First-principles data

Ge2N2O (Cmc21), +0.5% biaxial strain in the (001) plane by PBE → volume per atom 14.5 Å3/atom [experiment: unstrained Ge2N2O (Cmc21): volume = 13.68 Å³/atom (diffraction)]
ScAlN₂ (No. 123) by PBE0 → theoretical electronic band gap 2.57 eV
CoInNi (No. 156) by MACE-MPA-0 (machine-learned potential) → c44 53.52 GPa, maximum phonon frequency at Γ (simulation cell) 217.6 cm-1, ν (Hill average) 0.365, polycrystalline longitudinal sound velocity 4.230 km/s, shear sound speed (polycrystalline) 1.952 km/s, θD^el 266.9 K
Cu₂AlGaO₄ (No. 164) by r²SCAN0 → theoretical electronic band gap 3.68 eV [experiment: CuAl0.5Ga0.5O2 (alloy, R-3m): band gap = 2.84 eV (optical absorption)]